We ran hybrid DFT (HSE06) on the (010) surface of Hf2Co4Ga3 [C2/m] (8.6 Å film) (remark: doubtful) and found that its work function is 4.24 eV. We ran vdW-DF-C09 on a (11-20)-oriented surface of B5SbAs4 [R3m] (6.9 Å thick film) (remark: doubtful: it includes the strain energy of another functional's geometry) and found that its surface energy is 1.60 J/m2. When a (001)-oriented surface of Mo3Ti4 [C2/m] (10.4 Å thick film) is calculated with hybrid DFT (HSE06), the work function is 3.75 eV. When a (10-11)-oriented surface of AlYSi2 [P-3m1] (13.5 Å thick film) is calculated with hybrid DFT (HSE06) (remark: doubtful: it includes the strain energy of another functional's geometry), the surface energy is 1.46 J/m2. We ran DFT (r2SCAN) on Se_As in MgCaK2As2 [P-4m2] (1/8 substitution) and found that its lattice constant a is 4.829 Å, its lattice constant c is 7.846 Å, its mean distance from the doped site to its 4 nearest neighbours is 2.973 Å and its change in volume per atom is 2.205 %. We ran DFT (LDA) on Pd_Ni (next to 8 Al, 4 Ir, 1 Ni and 1 Pt) in Al4Ni2PtIr [Cm] (1/8 substitution) and found that its density of states within about 0.4 eV of the Fermi level is 0.427 states/eV per atom. We ran MS1 on W_Sc (9-fold site) in SnRu5Sc6 [C2/m] (1/12 substitution) and found that its density of states within about 0.4 eV of the Fermi level is 0.400 states/eV per atom. We ran DFT (LDA) on Ge_Sb (site 4 of 6) in a sheet of Sb2SSeTe (1/18 substitution) (remark: doubtful: the cells may differ in a second way, such as a distortion that only some of them made, so their differences needn't come from the stated change) and found that its work function is 5.55 eV. When CsClF2 [C2/m] is calculated with TASK (remark: doubtful), the hole mass (harmonic mean over directions) is 6.723 m_e. We ran MACE-MPA-0+D3(BJ) (machine-learned potential) on Al8Ru3FeTi4 [P-43m] and found that its bulk modulus is 182 GPa. We ran r²SCAN+rVV10 on neutral Va_Cu in In2CuSe3Cl [P1] (35-atom host supercell, chemical potentials taken from the elemental phases) (remark: doubtful: it includes the strain energy of another functional's geometry) and found that its formation energy is 0.97 eV. When In_Pd in Al6PdCa [P4/mmm] (1/4 substitution) is calculated with rMS-RPBEl (remark: doubtful: it includes the strain energy of another functional's geometry), the substitution energy is 3.02 eV. We ran PBE0 on neutral P_In (site 2 of 6) in In6N4PAs [P3m1] (36 atoms per supercell) and found that its largest spin moment on one atom is 0.000 μB. We ran r²SCAN-L on BeP2 [C2/c] (remark: doubtful: it includes the strain energy of another functional's geometry) and found that its formation energy is -0.38 eV/atom. We ran DFT (LDA) on neutral Se_Ni in TlNi2Se2 [I4/mmm] (25 atoms per supercell) and found that its density of states within about 0.4 eV of the Fermi level is 0.772 states/eV per atom. When NiLu [Pnma] is calculated with r²SCAN+rVV10, the density of states within about 0.2 eV of the Fermi level is 0.590 states/eV per atom. We ran SG4 on Ga2PtSrSi [Fmm2] and found that its volume is 19.3 Å³/atom. We ran PET-OMat-S (machine-learned potential) on RhFeMnSi [F-43m] and found that its volume is 12.1 Å³/atom. We ran DFT (r2SCAN) on neutral La_Ba in La2BaO4 [Cmcm] (28-atom host supercell, chemical potentials taken from the elemental phases) and found that its formation energy is -0.09 eV. We ran N12 on a (110)-oriented surface of Pd2Pt3 [I4/mmm] (3.9 Å thick film) and found that its work function is 5.22 eV. When a (11-20)-oriented surface of NiPt2Ge4 [R-3m] (9.8 Å thick film) is calculated with hybrid DFT (HSE06), the density of states within about 0.2 eV of the Fermi level is 0.356 states/eV per atom. We ran hybrid DFT (HSE06) on a (11-20)-oriented surface of Al3NiCoRh [P3m1] (6.1 Å thick film) and found that its magnetic moment is 0.27 μB/atom. When Ti_Nb (12-fold site) in Nb5As4 [I4/m] (1/15 substitution) is calculated with DFT (r2SCAN), the lattice constant a is 9.871 Å, the lattice constant c is 3.475 Å, the mean distance from the doped site to its 12 nearest neighbours is 2.861 Å and the change in volume per atom is -0.209 %. We ran DFT (PBEsol) on the (110) surface of Mn3Fe4 [C2/m] (11.4 Å film) (remark: doubtful) and found that its mean distance to the nearest neighbour is 2.349 Å, its distance between the film's outermost nuclei is 10.71 Å and its shortest distance between two atoms is 2.288 Å. We ran PBEsol+D3 on neutral H_i in BiHgNaF6 [P3] (27-atom host supercell, chemical potentials taken from the elemental phases) (remark: doubtful: it includes the strain energy of another functional's geometry) and found that its formation energy is 0.64 eV. We ran DFT (PBEsol) on Ge substituting for Al (14-fold site) in IrCuAl2 [Cmme] (1 in 24) and found that its density of states within about 0.4 eV of the Fermi level is 0.154 states/eV per atom. When CuAu6 [I4/mmm] is calculated with DFT (PBEsol), the Poisson's ratio (Hill average) is 0.421, the longitudinal speed of sound in a polycrystal is 3.425 km/s, the transverse speed of sound in a polycrystal is 1.267 km/s and the elastic Debye temperature is 169.2 K. When Ga2RuCa [R-3m] is calculated with DFT (PBEsol), the density of states within about 0.2 eV of the Fermi level is 0.443 states/eV per atom, the mean Fermi velocity is 5.529 10⁵ m/s, the shear modulus (Hill average) is 33.16 GPa, the Young's modulus (Hill average) is 86.88 GPa, the elastic constant C11 is 178.5 GPa and the elastic constant C12 is 75.55 GPa. We ran r²SCAN+SOC on a (110)-oriented surface of AgY2Mg [P4/mmm] (13.0 Å thick film) and found that its work function is 3.52 eV. When neutral Va_Ru in Al4Ni2PtRu [P4mm] (32-atom host supercell, chemical potentials taken from the elemental phases) is calculated with PET-OMat-S (machine-learned potential), the formation energy is 1.81 eV. When undoped CuSiO3 (dehydrated dioptase, R-3) is measured, the band gap is 3.52 eV (powder, 300 K, UV-VIS reflectance). We ran r²SCAN+D3(BJ) on As substituting for Cu in CuSiO3 [Pmma] (1 in 6) (remark: not the ground state) and found that its calculated widest gap near the Fermi level is 1.552 eV and its calculated gap between filled and empty levels is 0.000 eV. When PtSnVS6 [Cm] is calculated with rVV10, the magnetic moment is 0.12 μB/atom.